First-principles data

Compound & Space group & Functional & Remark & V/N [Å3/atom] & measured \\
\hline
Be$_{4}$SiC$_{3}$N$_{8}$ & C2 & SG4 & - & 7 & - \\
rocksalt SrPo & - & PET-MAD-S 1.6 (machine-learned potential) & - & 40 & volume 39.23 Å³/atom (diffraction) \\
Hg5SeTe4 & I-4 & LDA & - & 31 & - \\
Cu$_{4}$Zn$_{2}$Ge$_{2}$S$_{4}$TeSe$_{3}$ & P1 & PBEsol & - & 20 & - \\
Ba$_{8}$Au$_{2}$P & C2/m & r²SCAN & - & 50 & - \\
Mg$_{4}$ZrAg$_{5}$ & P4/mmm & PET-OMat-S (machine-learned potential) & - & 19 & - \\
CoAg$_{2}$Cu$_{2}$ & Fmmm & MACE-MPA-0 (machine-learned potential) & - & 14 & - \\
Ca$_{5}$MnP$_{4}$ & Cm & MACE-MPA-0 (machine-learned potential) & not the ground state & 24 & - \\
Ni$_{2}$AuCuN & P4/mmm & r²SCAN & - & 11 & - \\
BaRuP & P4/nmm & PBEsol & - & 26 & - \\
Pt$_{3}$Cu$_{7}$ & C2/m & r²SCAN & - & 13 & - \\
CaCu$_{4}$Zn$_{2}$ & I4/mmm & r2SCAN+D4 & - & 14 & - \\
KAsF$_{4}$ & C2 & vdW-DF-C09 & - & 16 & - \\
Y2RhAl4Ge2 & I4/mmm & PBEsol & - & 19 & - \\
Sc2TaBC & C2 & PET-OMat-S (machine-learned potential) & - & 16 & - \\
Bi$_{2}$O$_{3}$ & Pbcn & HSE06 & - & 19 & Bi2O3 (P-421c): volume 16.91 Å³/atom (diffraction) \\
KICl$_{2}$ & P6$_{3}$/mmc & LDA & - & 37 & KICl2 (P21/c): volume 33.47 Å³/atom (diffraction) \\
Zr2In3 & P4/m & PBEsol & - & 22 & - \\
Zr$_{4}$CN & F222 & MACE-MPA-0 (machine-learned potential) & - & 17 & - \\
ScTiN & Pnma & PBEsol & - & 14 & - \\
RbTlIn$_{2}$I$_{2}$Cl$_{2}$ & P2/m & mBEEF & - & 42 & - \\
Na$_{4}$H$_{4}$ClF$_{7}$ & Cm & HSE06 & - & 12 & - \\
Sr$_{2}$Ca$_{2}$Sn$_{3}$PbTe$_{8}$ & C2/m & r²SCAN & - & 35 & - \\
Cs2Li2SeS & P-1 & PET-MAD-S 1.6 (machine-learned potential) & - & 37 & - \\